[GFN1-xTB (tight binding)] B2NP in Pmn21: average volume per atom = 9 A^3/atom
[r2SCAN] CdSnSTe in No. 8: average volume per atom = 31 A^3/atom
[r2SCAN] TiIrZn2 in No. 216: average volume per atom = 14 A^3/atom
[PET-MAD-S 1.6 (machine-learned potential)] Ga3AlBSb5 in No. 44: average volume per atom = 27 A^3/atom
[r2SCAN] Ba2BO3Br in No. 150: average volume per atom = 25 A^3/atom
[PBEsol] RbAlCl6 in No. 1: average volume per atom = 33 A^3/atom
[SevenNet-0 (machine-learned potential)] wurtzite SiC: average volume per atom = 10 A^3/atom [measured: volume = 10.34 Å³/atom (diffraction)]
[HSE06] BaCaMo4O8 in No. 38, uniaxially strained by +2.4% along [001]: average volume per atom = 12 A^3/atom